| crystal | symmetry | system | functional | remark | result | expt. |
|---|---|---|---|---|---|---|
| MnTe2 (manganese ditelluride) | P63/mmc | - | MACE-MPA-0 (machine-learned potential) | not the ground state; doubtful: it includes the strain energy of another functional's geometry | E_f -0.18 eV/atom | MnTe2 (Pa-3): formation enthalpy -124.7 kJ/mol (powder, 298 K, EMF with liquid electrolyte) |
| LaCO3F | P-62m | +2.4% shear strain between [0001] and [11-20] | DFT-PBEsol | - | calculated Eg^dir 4.342 eV | - |
| In2GaAlP4 | P-4m2 | - | r²SCAN+rVV10 | - | calculated bandgap energy 1.73 eV | Al0.25Ga0.25In0.5P (alloy, F-43m): band gap 2.25 eV (disordered alloy, at direct-indirect crossover composition) |
| CoI3 | R-3 | at 4.5 GPa | r²SCAN+rVV10 | - | atomic volume 26.9 Å3/atom | - |
| TiHfCu2Ge4 | P4mm | - | DFT-PBEsol | - | E_f -0.45 eV/atom | - |
| LaIn3 | I4/mmm | - | DFT-PBEsol | - | calculated bandgap energy 0.00 eV | LaIn3 (AuCu3 type, Pm-3m): band gap 0 eV (a metal, no gap) |
| CuAgAl2S2Se2 | P1 | - | DFT-r2SCAN | - | orientationally averaged effective hole mass (harmonic average) 0.701 mₑ | - |
| Y3ZrSn2 | P-4m2 | - | DFT (LDA) | doubtful: it includes the strain energy of another functional's geometry | E_f -0.63 eV/atom | - |
| ZrTa2Ti3 | P4/mmm | - | MS1 | - | mean density of states in a window of roughly ±0.2 eV centred on EF 1.550 states/eV per atom | - |
| ZrAl2 (zirconium dialuminide) | P6/mmm | [1-100] axis strained uniaxially by -1.5% | DFT-HSE06 | - | lowest ω_opt(Γ) (< 0 if imaginary) 148.6 cm⁻¹ | - |
| SrHSCl | P63mc | - | AFQMC | - | cohesive energy (E_coh) 3.787 eV/atom | - |
| Y2OS2 | Ibam | - | DFT-r2SCAN | - | E_f -2.94 eV/atom | - |
| Rb2PdF3Cl | Amm2 | - | DFT-HSE06 | - | lowest ω_opt(Γ) (< 0 if imaginary) 57.73 cm⁻¹ | - |
| sulvanite Cu3NbTe4 | P-43m | - | DFT-PBEsol | - | lowest ω_opt(Γ) (< 0 if imaginary) 63.48 cm⁻¹; isotropic average of the lattice thermal conductivity tensor at room temperature 5.589 W/m-K; average κL at room temperature (isotopically pure) 5.706 W/m-K | - |
| YAgOS | R-3m | - | DFT-r2SCAN | - | lowest ω_opt(Γ) (< 0 if imaginary) 75.61 cm⁻¹ | - |
| Mo8CuAg | P-1 | - | HISS | - | mean density of states in a window of roughly ±0.4 eV centred on EF 0.632 states/eV per atom; excess enthalpy over a mechanical mixture of I4/m Mo4Ag and I4/m Mo4Cu 10.39 meV per atom | - |
| K2CdBrCl3 | Cm | - | DFT-HSE06 | - | average nearest-neighbor distance for bromine atoms 2.860 Å; average nearest-neighbor distance for chlorine atoms 2.615 Å | - |
| Cs2PdClBr3 | Amm2 | - | SevenNet-0 (machine-learned potential) | - | bulk modulus 8 GPa | - |
| ScInN2 | I41/amd | - | DFT-HSE06 | - | calculated Eg^dir 2.793 eV | - |
| Mg4ZnO5 | I4/m | - | WC | doubtful: it includes the strain energy of another functional's geometry | E_f -2.59 eV/atom | - |
| Cs2Co4Se3S | Amm2 | - | GAM | - | total magnetic moment per atom 1.00 Bohr magnetons per atom | - |
| CoCuSn8 | C222 | lattice fixed to that of CuPtSn8 | HISS | - | mean density of states in a window of roughly ±0.2 eV centred on EF 0.276 states/eV per atom | - |
| Sb4BNAs4 | I-4 | - | MACE-MPA-0 (machine-learned potential) | - | C44 0.72 GPa; ν (Hill average) 0.449; longitudinal sound speed in the polycrystalline material 2.485 km s⁻¹; polycrystalline transverse sound velocity 0.755 km s⁻¹; Debye temperature ΘD from the average sound velocity 88.83 K | - |
| CsLuGaF7 | Amm2 | - | DD-r²SCANH | - | calculated bandgap energy 10.16 eV | - |
| Cr6S | P-31m | - | DFT-r2SCAN | - | crystal density 6.713 g/cm³; average nearest-neighbor distance 2.144 Å; lattice parameter along the a axis 4.634 Å; mean distance d_avg of the 6 nearest atoms from the S site 2.144 Å | - |
| La2Ni2O3N | Fmmm | - | DFT-r2SCAN | - | atomic volume 13.1 Å3/atom | - |
| BN (boron nitride) | Fmm2 | - | rVV10 | - | atomic volume 9.1 Å3/atom | BN (F-43m): volume 5.91 Å³/atom (diffraction) |
| BaSrNi2Ru2Ge4 | C222 | - | DFT-r2SCAN | - | E_f -0.52 eV/atom | - |
| Cu2HgSnSe2Te2 | Fmm2 | - | DFT-r2SCAN | - | lowest ω_opt(Γ) (< 0 if imaginary) 31.74 cm⁻¹ | - |
| InAl3N2P2 | P3m1 | - | MACE-MPA-0 (machine-learned potential) | - | atomic volume 16.8 Å3/atom | - |
| ScGa5N6 | P-4m2 | - | DFT (LDA) | - | calculated Eg^dir 2.005 eV | - |
| Ga2InAsSb2 | Imm2 | [001] axis strained uniaxially by +1.5% | N12 | - | lowest ω_opt(Γ) (< 0 if imaginary) 49.22 cm⁻¹ | - |